Calculated properties

In experiments on unstrained ZnSe (P63mc), the volume is 22.39 Å³/atom (diffraction). With PET-MAD-S 1.6 (machine-learned potential), we obtain for hexagonal ZnSe (+1.5% [112̄0] uniaxial strain) a volume of 22.9 Å³/atom.
Calculations on Co3FePdNi3 in P4mm with SevenNet-l3i5 (machine-learned potential) yield a formation energy of 0.05 eV/atom.
Experimentally, MnSe (Fm-3m) has a refractive index of 3.12 (at 589 nm). With rev-vdW-DF2, we obtain for MnSe in P-3m1 an onset of strong absorption (10 per μm) of 1.353 eV, a reflectance at 589 nm of 33.44 %, a refractive index at 589 nm of 3.335, an extinction coefficient at 589 nm of 1.119, a refractive index at 193 nm of 1.739 and an extinction coefficient at 193 nm of 1.528.
With SevenNet-l3i5+D3(BJ) (machine-learned potential), we obtain for Cd4Ga6O12S in I-43m a longitudinal speed of sound in a polycrystal of 5.120 km/s, a transverse speed of sound in a polycrystal of 2.275 km/s and an elastic Debye temperature of 300.9 K.